{"compound": "tetragonal KScTi2O6", "space_group": "No. 121", "method": "MACE-MPA-0 (machine-learned potential)", "remark": "without LO-TO splitting", "maximum zone-center phonon frequency (no LO-TO splitting) [cm⁻¹]": 774}
{"compound": "δ-molybdenum monocarbide", "method": "GGA-PBE", "remark": "without LO-TO splitting", "maximum zone-center phonon frequency (no LO-TO splitting) [cm⁻¹]": 376}
{"compound": "tetragonal La3Sc3Hg2C2", "space_group": "No. 115", "method": "PET-MAD-S 1.6 (machine-learned potential)", "remark": "without LO-TO splitting", "maximum zone-center phonon frequency (no LO-TO splitting) [cm⁻¹]": 482}
{"compound": "ScTaO4", "space_group": "P-4m2", "method": "r2SCAN+D3(BJ)", "remark": "without LO-TO splitting", "maximum zone-center phonon frequency (no LO-TO splitting) [cm⁻¹]": 696}
{"compound": "Ge3Si", "space_group": "P3m1", "method": "GFN1-xTB (tight binding)", "remark": "without LO-TO splitting", "maximum zone-center phonon frequency (no LO-TO splitting) [cm⁻¹]": 324}
{"compound": "B2 ZrRu", "space_group": "Pm-3m", "system": "-1.2% biaxial strain in the (001) plane", "method": "r²SCAN", "remark": "without LO-TO splitting", "maximum zone-center phonon frequency (no LO-TO splitting) [cm⁻¹]": 194}
{"compound": "cubic MoNiSi", "space_group": "No. 216", "method": "PET-OMat-S (machine-learned potential)", "remark": "without LO-TO splitting", "maximum zone-center phonon frequency (no LO-TO splitting) [cm⁻¹]": 277}
{"compound": "silver(I) iodide-IV", "system": "(001) plane strained biaxially by +3%", "method": "optB88-vdW", "remark": "without LO-TO splitting", "maximum zone-center phonon frequency (no LO-TO splitting) [cm⁻¹]": 110, "observed": "AgI (P63mc): highest zone-centre phonon = 112 cm⁻¹ (nanostructure, Raman scattering)"}
{"compound": "orthorhombic K2S3 (dipotassium trisulfide)", "space_group": "No. 36", "system": "(001) plane strained biaxially by -1.5%", "method": "r2SCAN+D3(BJ)-ATM", "remark": "without LO-TO splitting", "maximum zone-center phonon frequency (no LO-TO splitting) [cm⁻¹]": 466}
{"compound": "rhombohedral La2PbZrO6", "space_group": "No. 148", "method": "GGA-PBEsol", "remark": "without LO-TO splitting", "maximum zone-center phonon frequency (no LO-TO splitting) [cm⁻¹]": 638}
{"compound": "rhombohedral Bi2Te3 (bismuth(III) telluride)", "space_group": "No. 166", "system": "(0001) plane strained biaxially by +1.6%", "method": "PET-OMAD-S+D3(BJ) (machine-learned potential)", "remark": "without LO-TO splitting", "maximum zone-center phonon frequency (no LO-TO splitting) [cm⁻¹]": 135, "observed": "unstrained Bi2Te3 (R-3m): highest zone-centre phonon = 134 cm⁻¹ (single crystal, 298 K, A1g Raman mode, bulk, Raman spectroscopy)"}
{"compound": "rhombohedral Mn2ZrTiO6", "space_group": "No. 146", "method": "SevenNet-l3i5 (machine-learned potential)", "remark": "not the ground state; without LO-TO splitting", "maximum zone-center phonon frequency (no LO-TO splitting) [cm⁻¹]": 631}
{"compound": "tetragonal NaCsTe", "space_group": "No. 129", "method": "r²SCAN", "remark": "without LO-TO splitting", "maximum zone-center phonon frequency (no LO-TO splitting) [cm⁻¹]": 181}
{"compound": "trigonal Zn8SSe4Te3", "space_group": "No. 156", "method": "PET-OMat-S (machine-learned potential)", "remark": "without LO-TO splitting", "maximum zone-center phonon frequency (no LO-TO splitting) [cm⁻¹]": 298}
{"compound": "CdZnTe2", "space_group": "P-4m2", "method": "LDA", "remark": "without LO-TO splitting", "maximum zone-center phonon frequency (no LO-TO splitting) [cm⁻¹]": 183}
{"compound": "cubic LuNiP", "space_group": "No. 216", "method": "r²SCAN", "remark": "without LO-TO splitting", "maximum zone-center phonon frequency (no LO-TO splitting) [cm⁻¹]": 246}
{"compound": "orthorhombic In2GaPSb2", "space_group": "No. 44", "system": "shear strain of +3.6% between the [100] and [001] directions", "method": "GGA-PBE", "remark": "without LO-TO splitting", "maximum zone-center phonon frequency (no LO-TO splitting) [cm⁻¹]": 290}
{"compound": "PdBr2", "system": "sheet", "method": "GGA-PBEsol", "remark": "without LO-TO splitting", "maximum zone-center phonon frequency (no LO-TO splitting) [cm⁻¹]": 178}
{"compound": "trigonal MgCu3S2Se2", "space_group": "No. 156", "method": "PET-OMAD-S (machine-learned potential)", "remark": "without LO-TO splitting", "maximum zone-center phonon frequency (no LO-TO splitting) [cm⁻¹]": 307}
{"compound": "MoWTe4", "system": "atomically thin sheet", "method": "Stillinger-Weber (force field)", "remark": "without LO-TO splitting", "maximum zone-center phonon frequency (no LO-TO splitting) [cm⁻¹]": 315}
{"compound": "trigonal TiO2 (titania)", "space_group": "No. 154", "method": "GGA-PBE", "remark": "without LO-TO splitting", "maximum zone-center phonon frequency (no LO-TO splitting) [cm⁻¹]": 953, "observed": "TiO2 (rutile, P42/mnm): highest zone-centre phonon = 826 cm⁻¹ (Raman)"}
{"compound": "cubic HfNiGe", "space_group": "No. 216", "method": "GGA-PBEsol", "remark": "without LO-TO splitting", "maximum zone-center phonon frequency (no LO-TO splitting) [cm⁻¹]": 251}
{"compound": "rhombohedral InGaPSb", "space_group": "No. 160", "method": "PET-OMat-S (machine-learned potential)", "remark": "without LO-TO splitting", "maximum zone-center phonon frequency (no LO-TO splitting) [cm⁻¹]": 316}
{"compound": "cubic YN (yttrium mononitride)", "space_group": "No. 225", "system": "same cell size and shape as InN", "method": "RPBE", "remark": "without LO-TO splitting", "maximum zone-center phonon frequency (no LO-TO splitting) [cm⁻¹]": 251}
{"compound": "In4Ga2P3As3", "space_group": "Cm", "method": "PET-MAD-S 1.6 (machine-learned potential)", "remark": "without LO-TO splitting", "maximum zone-center phonon frequency (no LO-TO splitting) [cm⁻¹]": 328}
{"compound": "tetragonal CdHgSe2", "space_group": "No. 115", "method": "RPBE", "remark": "without LO-TO splitting", "maximum zone-center phonon frequency (no LO-TO splitting) [cm⁻¹]": 156}
{"compound": "orthorhombic TiTaW", "space_group": "No. 74", "method": "GGA-PBEsol", "remark": "without LO-TO splitting", "maximum zone-center phonon frequency (no LO-TO splitting) [cm⁻¹]": 402}
{"compound": "cubic Sr3Cd", "space_group": "No. 225", "method": "GGA-PBE", "remark": "without LO-TO splitting", "maximum zone-center phonon frequency (no LO-TO splitting) [cm⁻¹]": 111}
{"compound": "cubic strontium titanium oxide", "system": "(001) plane strained biaxially by -1%", "method": "GGA-PBE", "remark": "without LO-TO splitting", "maximum zone-center phonon frequency (no LO-TO splitting) [cm⁻¹]": 530, "observed": "unstrained SrTiO3 (cubic perovskite, Pm-3m): highest zone-centre phonon = 546 cm⁻¹ (earlier experimental reports)"}
{"compound": "trigonal ScIn2GaN4", "space_group": "No. 156", "system": "at a pressure of 2.5 GPa", "method": "GGA-PBE", "remark": "without LO-TO splitting", "maximum zone-center phonon frequency (no LO-TO splitting) [cm⁻¹]": 660}
{"compound": "defect chalcopyrite mercury indium selenide", "system": "(001) plane strained biaxially by -1.5%", "method": "PET-MAD-S 1.6 (machine-learned potential)", "remark": "without LO-TO splitting", "maximum zone-center phonon frequency (no LO-TO splitting) [cm⁻¹]": 217}
{"compound": "BSb", "system": "sheet, +2% biaxial strain in its plane", "method": "r²SCAN", "remark": "without LO-TO splitting", "maximum zone-center phonon frequency (no LO-TO splitting) [cm⁻¹]": 668}